First-principles data

Within PBEsol, CrB4 (#71) (biaxial ε_∥ = +0.8%, (001) plane) (remark: without LO-TO splitting) is found to have a highest-frequency Γ mode without LO–TO splitting of 955 cm⁻¹.

Ag2S3 (Fdd2) was studied in PET-OMat-S (machine-learned potential) (remark: doubtful: it relaxed to a cell whose proportions differ from the given one's by over 8%), where its volume per atom equals 25.5 Å3/atom.

Within vdW-DF3-opt2, NbPt2S3Se3 (Cm) (remark: doubtful: it includes the strain energy of another functional's geometry) is found to have an E_f of -0.55 eV per atom.

La3O4At (#123) was studied in PET-MAD-S 1.6 (machine-learned potential), where its Voigt–Reuss–Hill shear modulus equals 30.49 GPa, its VRH-averaged elastic modulus E equals 76.12 GPa, its elastic stiffness constant C11 equals 121.8 GPa, its elastic stiffness constant C12 equals 51.10 GPa, its elastic stiffness constant C13 equals 23.07 GPa and its elastic stiffness constant C33 equals 58.21 GPa.

NbRuIr (#194) was studied in PBEsol, where its (ρλ)_ab equals 14.16 10⁻¹⁶ Ω m², its out-of-plane (c-axis) ρλ product equals 11.92 10⁻¹⁶ Ω m², its Hill-averaged Poisson ratio equals 0.343, its polycrystalline longitudinal sound velocity equals 5.472 km s⁻¹, its v_t (polycrystal) equals 2.677 km s⁻¹ and its Debye temperature from elastic constants equals 362.2 K.

Within rVV10, Ge4SeS3 (Pm) is found to have a volume per atom of 22.9 Å3/atom.

Within PET-MAD-S 1.6 (machine-learned potential), ordered ZrNbSi0.25Ge0.75 (#107) is found to have an E_f of -0.75 eV per atom.

Within r2SCAN0, chalcopyrite MgSiN2 (I-42d) is found to have a computed direct band gap of 6.053 eV. Experimentally, MgSiN2 (Pna21) has a smallest direct gap of 6.35 eV (film, optical transmittance).